Fe2AlSi (P4/mmm); OFR2; density of states within about 0.4 eV of the Fermi level: 0.841 states/eV per atom
Ba2HfSe4 (I4/mmm); GLLB-SC; hole mass (harmonic mean over directions): 0.729 m_e
ScZrRuRh (P4mm); r2SCAN (remark: doubtful); density of states within about 0.2 eV of the Fermi level: 0.337 states/eV per atom; mean Fermi velocity: 3.284 10⁵ m/s; Drude plasma energy (along c): 2.983 eV
pyrochlore Lu2V2O7 (Fd-3m), at 12 GPa; r2SCAN; net magnetic moment: 0.2 μB per atom [expt.: Lu2V2O7 (Fd-3m): net moment = 0.176 μB/atom (at 5 K, by magnetisation measurements, on a polycrystal)]
In5P3As2 (Imm2); HSE06; calculated band gap: 0.9 eV [expt.: In5P3As2 (alloy, F-43m): band gap = 0.93 eV (film, 4 K, photoluminescence)]
Y2CrN (R-3m), (0001) plane strained biaxially by +3%; MS-B86bl; density of states within about 0.2 eV of the Fermi level: 0.528 states/eV per atom; mean Fermi velocity: 2.970 10⁵ m/s; spin polarisation near the Fermi level: 8.70 %; largest spin moment on one atom: 3.967 μB; energy relative to the unstrained cell: 19.17 meV/atom; mean in-plane stress, positive in tension: 4.823 GPa
Cu2HgPbS2Te2 (Fmm2); PBEsol; bulk modulus: 57 GPa
NbMo2Al (Ama2); PBEsol; formation energy: -0.2 eV per atom
epsilon-Bi2O3 (Pccn); r2SCAN+D3(BJ) (remark: doubtful: it includes the strain energy of another functional's geometry); formation energy: -1.3 eV per atom [expt.: Bi2O3 (P21/c): formation enthalpy = -577 kJ/mol (298 K)]
ScRhPtIn (I-4m2); RPA@r2SCAN; formation energy: -0.9 eV per atom
MgYAlGe2 (P3m1); r2SCAN+SOC; density of states within about 0.2 eV of the Fermi level: 0.127 states/eV per atom
KZrAsO5 (C2/c); rev-vdW-DF2 (remark: doubtful: it includes the strain energy of another functional's geometry); formation energy: -2.4 eV per atom
K2Na2SnO4 (C2/m), on the lattice of K2Na2PbO4; r2SCAN (remark: without LO-TO splitting); highest zone-center phonon frequency: 503 cm⁻¹
TaMoCo2 (Pmmm); MACE-MPA-0 (machine-learned potential); lowest optical phonon at the zone centre (negative if imaginary): 60.45 cm⁻¹
CsKAg2ZrS4 (P2); PBEsol; lowest optical phonon at the zone centre (negative if imaginary): 26.03 cm⁻¹; mean electronic relative permittivity: 4.923; long-wavelength refractive index (mean over directions): 2.219
AlInO2 (I4mm), -2% strain applied along the [110] axis; PBEsol; volume: 15 Å³ per atom